DFT results

RbNbB2O6 (space group Pmn21)
functional: r2SCAN with independent particles and HSE06's gap
high-frequency dielectric constant ε_∞ in the independent-particle approximation: 3.10
ν_d: 33.2
polarization-dependent absorption edge shift: 0.10 eV
abs. coeff. (589 nm): 0.00 per μm

TlPb2Te2Br (space group I4/mmm)
functional: r2SCAN, of the electrons alone
optical birefringence: 0.828
real part of the refractive index: 3.787

RbNaMg2H6 (space group Fm-3m)
functional: DFT (r2SCAN)
volume per atom: 12.6 Å^3/atom

Mg2Ni (space group #140)
functional: DFT (r2SCAN)
volume per atom: 16.8 Å^3/atom
observed: Mg2Ni (P6222): volume = 17.25 Å³/atom (diffraction)